hexagonal YPd$_2$Al (P6$_3$/mmc), +2% (0001) biaxial strain
functional: GGA-PBEsol
density of states within about 0.2 eV of the Fermi level: 0.557 states/eV per atom
mean in-plane stress, positive in tension: 3.955 GPa

Re2SSeTe2 (R3m)
functional: HSE
computed band gap: 0.00 eV

orthorhombic CS$_2$ (Pnma)
functional: r2SCAN+D3(BJ)
remark: without LO-TO splitting
highest zone-center phonon: 1567 cm⁻¹
experimental value: CS2 (Cmce): highest zone-centre phonon 1530 cm⁻¹ (ATR infrared)

rhombohedral CuTeAsSe (R3m)
functional: GGA-PBEsol
formation energy: 0.03 eV per atom

monoclinic Bi$_2$YInO$_6$ (Pc), +1.2% (001) biaxial strain
functional: GGA-PBEsol
remark: doubtful
hole mass (harmonic mean over directions): 1.898 m_e

tetragonal ScRhGaAl$_4$ (P4/mmm)
functional: HSE
density of states within about 0.2 eV of the Fermi level: 0.224 states/eV per atom
shear modulus (Hill average): 66.96 GPa
Young's modulus (Hill average): 166.5 GPa
elastic constant C11: 219.3 GPa
elastic constant C12: 40.13 GPa
elastic constant C13: 62.20 GPa

Mg2SnSiN4 (I-42m), at 4.5 GPa
functional: DD-r2SCANH
computed band gap: 3.49 eV

rhombohedral Ni$_2$CoGaO$_6$ (R3), +1% (0001) biaxial strain
functional: r²SCAN
computed band gap: 0.48 eV

trigonal MoReGaC (P$\bar{3}$m1)
functional: PET-OMat-S (machine-learned potential)
volume: 13.2 Å³ per atom

hexagonal PbCdSe$_2$ (P6$_3$mc), ε_[11$\bar{2}$0] = -4.5%, uniaxial
functional: r²SCAN
volume: 30.0 Å³ per atom

monoclinic TcPdO$_4$ (P2$_1$/c)
functional: r²SCAN
remark: doubtful: a missing or small moment may come from starting with too little spin, or none
formation energy: -1.14 eV per atom

ZrVSi (P-62m)
functional: GGA-PBEsol
density of states within about 0.2 eV of the Fermi level: 1.055 states/eV per atom
spin polarisation near the Fermi level: 30.99 %
largest spin moment on one atom: 0.290 μB